Calculated properties

compound	space group	case	theory	remark	result	expt.
SrMg4	I4/m, tetragonal	-	GGA-PBEsol	-	average DOS within approximately ±0.2 eV of the Fermi level 0.496 states/eV per atom; free-carrier plasma energy averaged over all directions 4.797 eV; ω_p (basal plane) 4.947 eV; ħω_p,c 4.481 eV; product of resistivity and electron mean free path, averaged over directions 15.95 10⁻¹⁶ Ω m²; in-plane ρλ product 15.19 10⁻¹⁶ Ω m²	-
Zn2GeSiBiSb3	P1, triclinic	-	PET-OMAD-S (machine-learned potential)	without LO-TO splitting	highest-frequency Γ mode without LO–TO splitting 319 cm-1	-
PbHg4SeTe4	R3m, rhombohedral	-	PET-OMAD-S (machine-learned potential)	without LO-TO splitting	highest-frequency Γ mode without LO–TO splitting 141 cm-1	-
NaAgC2	P4/mmm, tetragonal	-	GGA-PBEsol	without LO-TO splitting	highest-frequency Γ mode without LO–TO splitting 2000 cm-1	highest zone-centre phonon 1965 cm⁻¹ (powder, Raman)
TiNiCuAl	P6_3mc, hexagonal	-	GGA-PBEsol	-	ρ(300 K) 52.6 μΩ-cm	-
ordered MgTe0.5S0.5	Cm, monoclinic	-	PET-OMat-S (machine-learned potential)	-	volume per atom 28.2 A^3/atom	-
YbHgSn	P6_3mc, hexagonal	under biaxial strain of -1% in the (0001) plane	r²SCAN	-	volume per atom 25.4 A^3/atom	-
Ni3Cu	R-3m, rhombohedral	-	HSEsol	-	theoretical energy gap 0.00 eV	-
Bi2Ti4O11	C2/m, monoclinic	(001)-plane biaxial strain: +2%, cell clamped out of plane	PET-OMat-S (machine-learned potential)	-	lowest optical-branch frequency at the BZ center (negative for an imaginary mode) -69.91 cm-1	-
Zn4CdS3Te2	P1, triclinic	-	r²SCAN	-	static ε_r 10.0	-
Rb3K3Te2F2	Fmmm, orthorhombic	-	r2SCAN+D3(BJ)-ATM	-	m_h* (harmonic average over directions) 0.692 m_e; max. Γ phonon freq. (computed cell) 245.2 cm-1	-
Cu7Co	Fm-3m, cubic	-	r²SCAN	not the ground state	average DOS within approximately ±0.2 eV of the Fermi level 0.334 states/eV per atom; degree of spin polarisation around E_F -10.91 %; highest spin moment of any atom 1.879 Bohr magnetons	-
Ag2GeCdCl6	R3, rhombohedral	-	evGW0@r2SCAN	-	theoretical energy gap 4.45 eV	-
Ni2GeS4	I-42m, tetragonal	-	HSE06	doubtful: a missing or small moment may come from starting with too little spin, or none	average DOS within approximately ±0.2 eV of the Fermi level 0.611 states/eV per atom	-
In4Al3As2Sb5	R3m	+3% uniaxial strain along [0001]	GGA-PBEsol	-	lowest optical-branch frequency at the BZ center (negative for an imaginary mode) 22.77 cm-1	-
ZnTiO3	Cmc2_1, orthorhombic	-	PET-MAD-S 1.6 (machine-learned potential)	without LO-TO splitting	highest-frequency Γ mode without LO–TO splitting 773 cm-1	-
Na2AgAsTe4	I-4	-	LDA	-	theoretical energy gap 0.32 eV	-
TaTiMo2	Cmmm, orthorhombic	in the TaWMo2 lattice	GGA-PBEsol	-	electron-phonon coupling parameter 0.796; electron mean free path λ (300 K) 4.155 nm	-
NaCuHgSnS4	I-4	on the lattice of AgCuHgSnS4	PBE0	-	theoretical E_g (direct) 2.053 eV	-
Pd2CuSn2	C2/m, monoclinic	-	HSE12s	-	theoretical energy gap 0.00 eV	-
Ag3AlGa2O6	C2/m, monoclinic	+2% axial strain in the [001] direction	GGA-PBEsol	-	theoretical E_g (direct) 1.090 eV	-
base-centered orthorhombic (BCO) NiTi	-	under biaxial strain of -0.5% in the (001) plane	WC	-	theoretical energy gap 0.00 eV	unstrained NiTi (phase not stated): band gap 0 eV (metallic, no gap)
SrMgAgZn	R3m, rhombohedral	-	AM05	-	formation enthalpy -0.16 eV/atom	-
Ca6Se3S2	C2/m, monoclinic	-	HSE06	without LO-TO splitting	highest-frequency Γ mode without LO–TO splitting 254 cm-1	-
RbTlCuAuI4	C2, monoclinic	+1% axial strain in the [100] direction	PET-OMat-S (machine-learned potential)	without LO-TO splitting	highest-frequency Γ mode without LO–TO splitting 244 cm-1	-
AgBC4P2N2	Cmm2, orthorhombic	-	GGA-PBEsol	-	volume per atom 21.9 A^3/atom	-
WRh2Ni	I4/mmm, tetragonal	-	PET-OMat-S (machine-learned potential)	-	Hill shear modulus 124.6 GPa; VRH Young's modulus 323.9 GPa; C11 370.8 GPa; C12 201.2 GPa; C13 220.5 GPa; C33 409.4 GPa	-
SrZn2CdGa	I4mm, tetragonal	-	r²SCAN	-	ρ_calc 6.092 g cm⁻³; mean NN distance 2.759 Å; unit-cell parameter a 4.442 Å; lattice parameter c 11.07 Å; average distance from the Cd site to its 5 nearest neighbors 2.712 Å	-
delafossite AgInO2	-	-1.2% axial strain in the [1-100] direction	GW (G₀W₀@r2SCAN)	-	theoretical E_g (direct) 2.487 eV	unstrained AgInO2 (3-layer polytype, R-3m): smallest direct gap 3.0 eV (powder, diffuse reflectance)
NaK2F3	I4/mmm, tetragonal	-	HSE06	doubtful	m_h* (harmonic average over directions) 4.002 m_e	-
SnPb2CGe2	I-4m2, tetragonal	-	optB88-vdW	-	volume per atom 27.2 A^3/atom	-
Cs3SO4H	P-43m, cubic	in the Cs3SO4F lattice	SevenNet-0 (machine-learned potential)	-	lowest optical-branch frequency at the BZ center (negative for an imaginary mode) -40.82 cm-1	-